Computed values

r2SCAN meta-GGA gives gamma-TeO2 a lattice parameter b of 4.883 Å, a c-axis length of 8.783 Å, a ρ of 5.575 g/cm^3, an average nearest-neighbor distance ⟨d_NN⟩ of 1.875 Å, a shortest O–X distance (X in the first shell) of 1.859 Å and a maximum first-shell bond length around oxygen of 2.074 Å. Experiment gives TeO2 (P212121) b = 4.881 Å (single crystal, 296 K, single-crystal X-ray diffraction, on the paper's own axes). Experiment gives TeO2 (α (paratellurite), P41212) a density of 6 g/cm³ (single crystal).